First-principles data

[HSE06] Mo3As2O12 (P2_1/c): volume = 15.6 Å³/atom
[r2SCAN] Pr3GaSe2 (C2/m): volume = 28.2 Å³/atom
[r2SCAN] zirconium orthogermanate (I4_1/a): volume = 10.5 Å³/atom; vs experiment: volume = 10.41 Å³/atom (diffraction)
[PBEsol] ZrNbC2 (R-3m): volume = 11.8 Å³/atom